First-principles data

DFT-HSE06 gives the MgCd₂STe₂(112̄0) surface [P3m1, no. 156] (11.0-Å-thick slab) a surface energy of 0.25 J/m2. Measurements on undoped GaTaO4 (P2/c) find a band gap of 4.61 eV (powder, diffuse reflectance). CAM-B3LYP predicts that the Na(Ga) defect in wolframite-type gallium tantalate [P2/c, no. 13] (1 out of 4) has a computed widest gap near the Fermi level of 3.649 eV, a computed gap between filled and empty levels of 2.463 eV, a net spin moment of the cell of 2 μB and a largest spin moment on one atom of 0.496 μB. DFT-r2SCAN gives the palladium tin telluride Pd₆SnTe₂ [I4mm, no. 107] a volume of 19.0 Å³/atom. r2SCAN+D3(BJ) gives the Y(Zr) defect in ZrGeSSe₃ [Cmc2₁, no. 36] (1 out of 6) a lattice constant a of 3.729 Å, a lattice constant b of 14.82 Å, a lattice constant c of 10.50 Å, a mean distance from the doped site to its 8 nearest neighbours of 2.855 Å and a change in volume per atom of 1.004 %. DFT-PBEsol predicts that the neutral V(S) defect (next to 1 Nb and 2 Sn) in a sheet of niobium tin sulfide NbSn₂S₆ (periodic cell with 27 atoms) has a density of states within about 0.4 eV of the Fermi level of 0.265 states/eV per atom. WC predicts that the Ta(Sn) defect in Sr₂SnO₄ (strontium orthostannate) [P4₂/ncm, no. 138] (1 out of 4) (remark: doubtful: it includes the strain energy of another functional's geometry) has a substitution energy of -3.62 eV. AM05 predicts that BaO2F [R3m] has a density of states within about 0.4 eV of the Fermi level of 0.830 states/eV per atom. DFT-HSE06 gives the neutral Bᵢ defect in Sc₂HfIr₂ intermetallic [P3̄m1, no. 164] (45-atom supercell, elemental reference states) (remark: doubtful: it includes the strain energy of another functional's geometry) a defect formation energy of 1.02 eV. DFT-r2SCAN predicts that Ti substituting for Lu in La2YLuO6 [P21/c] (1 in 4) has a net spin moment of the cell of 1 μB and a largest spin moment on one atom of 0.705 μB. PET-OMAD-S (machine-learned potential) predicts that the Ag₂HgSiSe₃Te(010) surface [Cm, no. 8] (8.3-Å-thick slab) has a surface energy of 0.27 J/m2. DFT-PBEsol predicts that the neutral V(C) defect (site 1 of 2) in zirconium titanium carbide ZrTi₅C₆ [C2/m, no. 12] (36-atom supercell, elemental reference states) has a defect formation energy of 0.78 eV. DFT-PBEsol gives the ruthenium iridium silicide Ru₂IrSi₃ [P4/mmm, no. 123] (remark: without LO-TO splitting) a top optical phonon of 435 cm-1. DFT-r2SCAN predicts that MgScIrNi intermetallic [F4̄3m, no. 216] has a density of states within about 0.4 eV of the Fermi level of 0.406 states/eV per atom. r2SCAN+rVV10 gives the Pb(Ta) defect in barium lanthanum tantalum oxide Ba₂LaTaO₆ [R3̄, no. 148] (1 out of 4) (remark: doubtful: it includes the strain energy of another functional's geometry) a substitution energy of 9.74 eV. SevenNet-0 (machine-learned potential) gives the (001) surface of SiSn [Fmmm] (5.5 Å film, hydrogen-capped) a surface energy relative to the bulk and H2 molecules of 0.899 J/m². DFT-PBEsol gives Zr₂Sn intermetallic [I4/mcm, no. 140] a lowest optical phonon at the zone centre (negative if imaginary) of 72.59 cm⁻¹.